DFT results

At the PET-OMat-S (machine-learned potential) level, orthorhombic TaMo5 in Cmmm shows a volume of 16.1 Å³/atom.
According to r2SCAN, Hg2MnZnS2Se2 in P1 (+3% biaxial strain in the (001) plane, other dimensions held) has a highest zone-centre vibration of the computed cell of 257.2 cm⁻¹, a largest spin moment on one atom of 4.433 μB, an energy relative to the unstrained cell of 16.46 meV/atom and a mean in-plane stress, positive in tension of 3.354 GPa.
At the mBEEF level, monoclinic Sr5N2S2 in C2/m shows a volume of 25.6 Å³/atom.
According to r2SCAN, tetragonal ScAu2Sb in P4/mmm has a resistivity times mean free path, ρλ (in the basal plane) of 14.26 10⁻¹⁶ Ω m² and a resistivity times mean free path, ρλ (along c) of 15.52 10⁻¹⁶ Ω m².
According to PBEsol, monoclinic Ag3PdNi in P2/m (P = 16 GPa) (remark: without LO-TO splitting) has a top optical phonon of 286 cm-1.
At the r2SCAN+D3(BJ)-ATM level, rhombohedral CsSbCl6 in R-3 (under biaxial strain of +2.4% in the (0001) plane) shows a lowest optical phonon at the zone centre (negative if imaginary) of 38.23 cm⁻¹, a mean electronic relative permittivity of 2.881, a long-wavelength refractive index (mean over directions) of 1.697 and a birefringence (extraordinary less ordinary index) of 0.033.
According to r2SCAN+rVV10, L12 TiPd3 has a volume of 14.6 Å³/atom. When it is measured, the volume is 13.94 Å³/atom (diffraction).
At the r2SCAN+rVV10 level, tetragonal SnBiO2Cl in I4mm (keeping the SnBiO2Br lattice) shows a mean distance to the nearest neighbour of 2.451 Å and a mean distance from the Cl site to its 21 nearest neighbours of 3.706 Å.